Simulation summary

Formula & Symmetry & System & Functional & Result & observed \\
\hline
CoPtCu & I4mm & (110) surface, 11.3 Å film & HSE06 & magnetic moment 0.80 μB per atom & - \\
BiPd$_{3}$ & Pmma & bismuth-site magnesium (Mg$_{Bi}$) (site 2 of 2), 1 of 8 replaced & HSE06 & ΔE$_{sub}$ -0.81 eV & - \\
Ir$_{5}$V$_{3}$ & Amm2 & iridium-site rhodium (Rh$_{Ir}$) (site 2 of 3), 1 of 20 replaced & PET-OMAD-S (machine-learned potential) & ΔE$_{sub}$ 0.16 eV & - \\
NaCl-type SeSn & - & selenium-site bromine (Br$_{Se}$), 1 of 16 replaced & r2SCAN & theoretical largest gap near E$_{F}$ 0.241 eV; theoretical highest occupied to lowest unoccupied eigenvalue gap 0.000 eV & undoped SeSn (Pnma): band gap = 0.88 eV (polycrystal, 95% dense, UV-Vis-NIR reflectance) \\